Computed values

AgCuZnSnTe4 (I-4, No. 82); HSE06; K_HSE06: 45 GPa; elastic shear modulus μ at the HSE06 level: 20 GPa; modulus of elasticity (HSE06): 52 GPa
CaTi2O5 (Pmmn, No. 59); HSE06; K_HSE06: 75 GPa; elastic shear modulus μ at the HSE06 level: 47 GPa; modulus of elasticity (HSE06): 116 GPa
calcite-type FeBO3; HSE06; K_HSE06: 198 GPa; elastic shear modulus μ at the HSE06 level: 105 GPa; modulus of elasticity (HSE06): 267 GPa [measured: bulk modulus = 223.5 GPa (trigonal, 298 K, adiabatic, Hill average of single-crystal stiffnesses, Brillouin scattering), shear modulus = 115.1 GPa (trigonal, 298 K, Hill average from measured single-crystal stiffnesses, Brillouin scattering)]
SrMg2N2 (P-3m1, No. 164); HSE06; K_HSE06: 103 GPa; elastic shear modulus μ at the HSE06 level: 77 GPa; modulus of elasticity (HSE06): 186 GPa
Y2O2(O2) (C2/m); HSE06; K_HSE06: 155 GPa; elastic shear modulus μ at the HSE06 level: 62 GPa; modulus of elasticity (HSE06): 165 GPa
CuCr2O4 (I41/amd, No. 141); HSE06; K_HSE06: 192 GPa; elastic shear modulus μ at the HSE06 level: 89 GPa; modulus of elasticity (HSE06): 231 GPa [measured: bulk modulus = 152 GPa (powder, 300 K, diamond-cell X-ray diffraction in helium)]
Ba2YAg5S6 (C2/m, No. 12); HSE06; K_HSE06: 55 GPa; elastic shear modulus μ at the HSE06 level: 24 GPa; modulus of elasticity (HSE06): 62 GPa
Zn2SiO4 phase III; HSE06; K_HSE06: 91 GPa; elastic shear modulus μ at the HSE06 level: 41 GPa; modulus of elasticity (HSE06): 106 GPa
c-BAs; HSE06; K_HSE06: 146 GPa; elastic shear modulus μ at the HSE06 level: 139 GPa; modulus of elasticity (HSE06): 317 GPa [measured: bulk modulus = 148 GPa (zinc blende), shear modulus = 128 GPa (zincblende, single crystal, averaged), Young's modulus = 388 GPa (cubic, single crystal)]
TaNbO4 (I41, No. 80); HSE06; K_HSE06: 247 GPa; elastic shear modulus μ at the HSE06 level: 99 GPa; modulus of elasticity (HSE06): 262 GPa
MgSnO3 (R3c); HSE06; K_HSE06: 179 GPa; elastic shear modulus μ at the HSE06 level: 100 GPa; modulus of elasticity (HSE06): 253 GPa
zircon (ZrSiO4); HSE06; K_HSE06: 226 GPa; elastic shear modulus μ at the HSE06 level: 107 GPa; modulus of elasticity (HSE06): 278 GPa [measured: bulk modulus = 234 GPa (zircon, single crystal, 298 K, assumed K' of 4; data considered anomalous, high-pressure X-ray diffraction), shear modulus = 98.5 GPa (zircon, 293 K, resonant ultrasound spectroscopy), Young's modulus = 207 GPa (zircon, ceramic, 5-15% porosity)]
LiScSiO4 (Pnma); HSE06; K_HSE06: 114 GPa; elastic shear modulus μ at the HSE06 level: 70 GPa; modulus of elasticity (HSE06): 174 GPa [measured: bulk modulus = 118 GPa (olivine, single crystal, 300 K, isothermal, K' fixed at 4, high-pressure X-ray diffraction)]
InGeTe3 (P-31m, No. 162); HSE06+D3 (remark: relaxed again to a c axis 8% shorter than its try's); K_HSE06: 34 GPa; elastic shear modulus μ at the HSE06 level: 20 GPa; modulus of elasticity (HSE06): 50 GPa
HgAl2S4 (Fd-3m); HSE06; K_HSE06: 89 GPa; elastic shear modulus μ at the HSE06 level: 37 GPa; modulus of elasticity (HSE06): 98 GPa
BaPb3O4 (P-62c, No. 190); HSE06; K_HSE06: 29 GPa; elastic shear modulus μ at the HSE06 level: 16 GPa; modulus of elasticity (HSE06): 40 GPa